Calculated properties

PET-MAD-S 1.6 (machine-learned potential) run on CsTlAs2F12 (P-1) finished: bulk modulus K = 18 GPa
MACE-MPA-0 (machine-learned potential) run on chromium mononitride (CrN) (I4/mmm) finished: bulk modulus K = 146 GPa [observed: CrN (Pnma): bulk modulus 243 GPa (zero-pressure modulus from compression)]
revPBE run on alpha-tantalum metal finished: bulk modulus K = 198 GPa [observed: bulk modulus 200 GPa (bcc)]
PET-MAD-S 1.6 (machine-learned potential) run on K4LiInF8 (C2/m) finished: bulk modulus K = 34 GPa
PET-MAD-S 1.6 (machine-learned potential) run on TaCu (Cmcm) (remark: doubtful: it relaxed to a cell whose proportions differ from the given one's by over 8%) finished: bulk modulus K = 176 GPa
PET-OMat-S (machine-learned potential) run on PbGe3SeSTe2 (Pm) finished: bulk modulus K = 31 GPa
SevenNet-0 (machine-learned potential) run on SnHgLu (F-43m) finished: bulk modulus K = 65 GPa
PET-OMAD-S (machine-learned potential) run on tantalum monophosphide (TaP) (I4_1md) finished: bulk modulus K = 202 GPa [observed: bulk modulus 225 GPa (synchrotron XRD in a diamond anvil cell)]